Crystal	Space group	System	Functional	Remark	Result	lab value
Al3PAsSb	P3m1	-	hybrid DFT (HSE06)	-	calculated band-gap energy 1.2 eV	-
Au4In2Pd3Sb3	P3m1	-	DFT-PBE	-	N(E) within ~0.4 eV of E_F 0.450 states/eV per atom	-
Na3Ca2Cl7	I4/mmm	-	DFT (LDA)	-	hole eff. mass (directional harmonic avg.) 2.574 m0	-
FeRh4Ge3	Pbam	-	DFT-PBE	-	a-axis lattice constant 5.579 angstrom; lattice parameter b 10.30 angstrom; lattice constant c 3.955 angstrom	-
beta-quartz GeO2	-	-	DFT-PBE	-	volume 17 Å³/atom	GeO2 (P42/mnm): volume = 9.26 Å³/atom (diffraction)
BaSrZr2O6	P4/mmm	at 2 GPa	PET-OMat-S (machine-learned potential)	-	volume 15 Å³/atom	-
ZrTi3O8	P2/m	-	vdW-DF-cx	doubtful: it includes the strain energy of another functional's geometry	E_f -3.4 eV atom⁻¹	-
Al6N3PAs2	Cm	-4.5% uniaxial strain along [001]	DFT-PBEsol	-	a-axis lattice constant 13.40 angstrom; lattice parameter b 3.535 angstrom; lattice constant c 7.849 angstrom; ρ 3.554 g/cm³; mean nearest-neighbor separation 2.026 angstrom; shortest bond length from N to its first coordination sphere 1.880 angstrom	-
NaV2S4	P2/m	on the lattice of NaCr2S4	hybrid DFT (HSE06)	-	net magnetic moment μ 0.4 Bohr magnetons per atom	-
tetragonal SrTiO3	-	-	DFT (LDA)	-	calculated band-gap energy 1.9 eV	band gap = 3.26 eV (perovskite, single crystal, 3 K, optical absorption)
MgZnO2	Pmn21	-0.8% uniaxial strain along [001]	DFT-PBE	-	maximum distance from O to its first-shell neighbors 2.010 angstrom; mean transverse strain ε_trans 0.246 %	-
YSc6GaN8	Pm	-	SevenNet-l3i5 (machine-learned potential)	-	minimum optical phonon frequency ω_min at the Γ point (imaginary modes negative) 50.14 cm-1	-